Computed values

With DFT-r2SCAN, we obtain for manganese aluminum boride MAB phase in Cmmm (uniaxially strained by +1% along [100]) a lattice parameter a of 2.897 Å, a unit cell dimension b of 10.98 Å, a c-axis length of 2.810 Å, a D_calc of 5.888 g/cm3, an average distance from each atom to its closest neighbor of 1.999 Å and a shortest Mn–neighbor distance in the first coordination shell of 2.122 Å. In experiments on Mn2AlB2 (Cmmm), a = 2.92, b = 11.08, c = 2.89 Å (diffraction, on the paper's own axes).
With DFT-r2SCAN, we obtain for Ga2AlNP2 in Imm2 (-1% biaxial strain in the (001) plane) a lattice parameter a of 3.577 Å, a unit cell dimension b of 3.635 Å, a c-axis length of 15.24 Å, a D_calc of 4.062 g/cm3, an average distance from each atom to its closest neighbor of 2.155 Å and a shortest N–neighbor distance in the first coordination shell of 1.987 Å.
With DFT-r2SCAN, we obtain for Na2O in Fm-3m a lattice parameter a of 5.490 Å, a D_calc of 2.487 g/cm3, an average distance from each atom to its closest neighbor of 2.377 Å and an avg. distance from O to its 8 NNs of 2.377 Å. In the lab, it shows a = 5.56 Å (cF12) and a density of 2.36 g/cm³.
Calculations on strontium scandate in Cmcm with DFT-r2SCAN yield a lattice parameter a of 3.179 Å, a unit cell dimension b of 10.45 Å, a c-axis length of 10.60 Å, a D_calc of 4.557 g/cm3 and an average distance from each atom to its closest neighbor of 2.145 Å. As measured, SrSc2O4 (Pnma) has a density of 4.59 g/cm³.
Calculations on 3R-tantalum disulfide in R3m with r2SCAN+D3(BJ) yield a lattice parameter a of 3.319 Å, a c-axis length of 18.32 Å, a D_calc of 6.985 g/cm3, an average distance from each atom to its closest neighbor of 2.466 Å, a shortest Ta–neighbor distance in the first coordination shell of 2.465 Å and a longest Ta bond length in the first coordination shell of 2.467 Å. Experiment gives it a = 3.32, c = 17.94 Å (3-layer polytype, powder X-ray diffraction). Experiment gives TaS2 (phase not stated) a density of 6.86 g/cm³.
With HSE06+D3, we obtain for γ-gallium selenide in R3m (uniaxially strained by +0.8% along [11-20]) a lattice parameter a of 3.763 Å, a c-axis length of 24.49 Å, a D_calc of 4.909 g/cm3, an average distance from each atom to its closest neighbor of 2.454 Å, a shortest Se–neighbor distance in the first coordination shell of 2.457 Å and a longest Se bond length in the first coordination shell of 2.464 Å. Measurements on unstrained GaSe (hexagonal) find a density of 5.03 g/cm³ (300 K). Measurements on unstrained GaSe (hexagonal, c = 23.86 polytype, R3m) find a = 3.74, c = 23.86 Å.
With DFT-r2SCAN, we obtain for FeCo2AlC in P4/mmm a lattice parameter a of 3.759 Å, a c-axis length of 3.725 Å, a D_calc of 6.710 g/cm3, an average distance from each atom to its closest neighbor of 2.026 Å, a shortest Co–neighbor distance in the first coordination shell of 1.880 Å and a longest Co bond length in the first coordination shell of 1.880 Å.
Calculations on B1 aluminum nitride with DFT-r2SCAN yield a lattice parameter a of 4.034 Å, a D_calc of 4.148 g/cm3, an average distance from each atom to its closest neighbor of 2.017 Å, a shortest Al–neighbor distance in the first coordination shell of 2.017 Å and a longest Al bond length in the first coordination shell of 2.017 Å. As measured, it has a = 4.045 Å (powder). As measured, AlN (wurtzite, P63mc) has a density of 3.26 g/cm³ (300 K).
Calculations on trigonal selenium in P3₁21 (+4.5% biaxial strain parallel to (0001)) with r2SCAN+D3(BJ) (remark: doubtful: two programs disagree under rev-vdW-DF2) yield a lattice parameter a of 4.511 Å. In experiments on unstrained Se (hexagonal, P3121), a = 4.366, c = 4.959 Å (298 K).
With DFT-r2SCAN, we obtain for MgZnTl₂F₆ in Fm-3m a lattice parameter a of 8.200 Å, a D_calc of 7.379 g/cm3 and an average distance from each atom to its closest neighbor of 2.208 Å.
With DFT-HSE06, we obtain for Ba₄CaTe₅ in I4/mmm (+0.8% biaxial strain parallel to (110)) a lattice parameter a of 4.928 Å, a c-axis length of 34.80 Å, a D_calc of 4.823 g/cm3, an average distance from each atom to its closest neighbor of 3.387 Å, a shortest Te–neighbor distance in the first coordination shell of 3.283 Å and a longest Te bond length in the first coordination shell of 3.613 Å.
Calculations on Mn₂Co₃Al in Cmmm with DFT-r2SCAN yield a lattice parameter a of 3.993 Å, a unit cell dimension b of 11.99 Å, a c-axis length of 2.855 Å, a D_calc of 7.619 g/cm3 and an average distance from each atom to its closest neighbor of 2.447 Å.
With DFT-r2SCAN, we obtain for WC-type molybdenum phosphide a lattice parameter a of 3.236 Å, a c-axis length of 3.180 Å, a D_calc of 7.309 g/cm3, an average distance from each atom to its closest neighbor of 2.453 Å and an avg. distance from P to its 6 NNs of 2.453 Å. As measured, it has a = 3.23, c = 3.207 Å (WC type, hexagonal) and a density of 7.34 g/cm³.
With DFT-r2SCAN, we obtain for Cs₂RuO₂Cl₄ in I4/mmm a lattice parameter a of 7.290 Å, a c-axis length of 9.918 Å, a D_calc of 3.407 g/cm3 and an average distance from each atom to its closest neighbor of 2.439 Å.
Calculations on Ti2NbIn in Cmmm with DFT-r2SCAN yield a lattice parameter a of 4.751 Å, a unit cell dimension b of 4.761 Å, a c-axis length of 6.474 Å, a D_calc of 6.881 g/cm3, an average distance from each atom to its closest neighbor of 2.835 Å and an avg. distance from Nb to its 8 NNs of 2.795 Å.
Calculations on AgP2 in P21/c with DFT-r2SCAN yield a lattice parameter a of 6.212 Å, a unit cell dimension b of 5.084 Å, a c-axis length of 7.843 Å, a D_calc of 4.961 g/cm3, an average distance from each atom to its closest neighbor of 2.298 Å and an angle β between the conventional lattice vectors a and c of 113.4 deg. When it is measured, a = 6.217, b = 5.059, c = 7.806 Å (on the paper's own axes) and the density is 5.01 g/cm³.
Calculations on TaSnSe4 in P2/m with r2SCAN+D3(BJ) yield a lattice parameter a of 6.087 Å, a unit cell dimension b of 3.664 Å, a c-axis length of 6.745 Å, a D_calc of 6.797 g/cm3, an average distance from each atom to its closest neighbor of 2.613 Å and an avg. distance from Sn to its 6 NNs of 2.743 Å.
Calculations on Cd₃HgTl₄Cl₄ in I-42m (-1.2% biaxial strain parallel to (001)) with DFT-r2SCAN yield a lattice parameter a of 6.092 Å, a c-axis length of 18.97 Å, a D_calc of 7.062 g/cm3, an average distance from each atom to its closest neighbor of 3.020 Å, a shortest Hg–neighbor distance in the first coordination shell of 3.046 Å and a longest Hg bond length in the first coordination shell of 3.046 Å.
Calculations on Cd2HgMgS4 in Pmm2 with DFT-HSE06 yield a lattice parameter a of 4.135 Å, a unit cell dimension b of 8.241 Å, a c-axis length of 5.835 Å, a D_calc of 4.826 g/cm3 and an average distance from each atom to its closest neighbor of 2.502 Å.
With DFT-r2SCAN, we obtain for SrTiPt₂Al in I-4m2 a lattice parameter a of 4.199 Å, a c-axis length of 11.48 Å, a D_calc of 9.069 g/cm3 and an average distance from each atom to its closest neighbor of 2.713 Å.
Calculations on InGa₂Sn in Fm-3m with DFT-r2SCAN yield a lattice parameter a of 7.141 Å, a D_calc of 6.803 g/cm3 and an average distance from each atom to its closest neighbor of 3.092 Å.
Calculations on CsAgAlF₆ in C2 with DFT-r2SCAN yield a lattice parameter a of 5.652 Å, a unit cell dimension b of 9.327 Å, a c-axis length of 6.324 Å, a D_calc of 3.804 g/cm3, an average distance from each atom to its closest neighbor of 1.974 Å and an angle β between the conventional lattice vectors a and c of 91.20 deg.
Calculations on Si in Ia-3 (at 3 GPa) with DFT-r2SCAN yield a lattice parameter a of 6.577 Å, a D_calc of 2.623 g/cm3, an average distance from each atom to its closest neighbor of 2.309 Å, a shortest Si–neighbor distance in the first coordination shell of 2.309 Å, a longest Si bond length in the first coordination shell of 2.366 Å and a volumetric change of -2.979 %. In the lab, Si (Si(III), cI16, Ia-3) shows a = 6.636 Å (metastable phase made under pressure). In the lab, Si (Si-III (gamma), cubic, Ia-3) shows a density of 2.559 g/cm³ (metastable, after pressure release).
With DFT-r2SCAN, we obtain for Ti₄AuInC₂ in P-6m2 a lattice parameter a of 3.098 Å, a c-axis length of 13.89 Å, a D_calc of 7.587 g/cm3 and an average distance from each atom to its closest neighbor of 2.323 Å.
With DFT-HSE06, we obtain for In4GaP4As in I-4m2 (at 1 GPa) a lattice parameter a of 4.113 Å, a c-axis length of 29.26 Å, a D_calc of 4.883 g/cm3, an average distance from each atom to its closest neighbor of 2.506 Å, a shortest In–neighbor distance in the first coordination shell of 2.537 Å and a longest In bond length in the first coordination shell of 2.596 Å.
Calculations on NbCu in P2/m with DFT-r2SCAN yield a lattice parameter a of 4.830 Å, a unit cell dimension b of 2.721 Å, a c-axis length of 6.925 Å, a D_calc of 8.776 g/cm3, an average distance from each atom to its closest neighbor of 2.705 Å and an avg. distance from Cu to its 12 NNs of 2.751 Å.
With DFT-r2SCAN, we obtain for tetragonal hafnium oxide a lattice parameter a of 3.561 Å, a c-axis length of 5.174 Å, a D_calc of 10.65 g/cm3, an average distance from each atom to its closest neighbor of 2.051 Å and an avg. distance from Hf to its 4 NNs of 2.051 Å. When HfO2 (tetragonal, P42/nmc) is measured, the density is 10010 kg/m³, or 10.01 g/cm³.
Calculations on HgZn3STe3 in P3m1 with DFT-r2SCAN yield a lattice parameter a of 4.270 Å, a c-axis length of 14.12 Å, a D_calc of 6.046 g/cm3 and an average distance from each atom to its closest neighbor of 2.563 Å.
Calculations on CuSi₂P₃ in Imm2 (under 3 GPa pressure) with DFT-r2SCAN yield a lattice parameter a of 3.648 Å, a unit cell dimension b of 10.93 Å, a c-axis length of 5.217 Å, a D_calc of 3.395 g/cm3, an average distance from each atom to its closest neighbor of 2.215 Å and a shortest Cu–neighbor distance in the first coordination shell of 2.236 Å.
With DFT-r2SCAN, we obtain for La₂Pd₂PBiO₂ in P4mm a lattice parameter a of 4.235 Å, a c-axis length of 8.832 Å, a D_calc of 7.996 g/cm3 and an average distance from each atom to its closest neighbor of 2.431 Å.
With DFT-r2SCAN, we obtain for Be₃ZnSe₄ in P-43m (under 8 GPa pressure) a lattice parameter a of 5.143 Å, a D_calc of 4.984 g/cm3, an average distance from each atom to its closest neighbor of 2.211 Å, a shortest Be–neighbor distance in the first coordination shell of 2.192 Å, a longest Be bond length in the first coordination shell of 2.192 Å and a volumetric change of -8.428 %.
With DFT-r2SCAN, we obtain for NbSi in Cmcm a lattice parameter a of 3.512 Å, a unit cell dimension b of 9.405 Å, a c-axis length of 3.717 Å, a D_calc of 6.546 g/cm3, an average distance from each atom to its closest neighbor of 2.503 Å and a minimum Nb–neighbor distance d_min of 2.621 Å.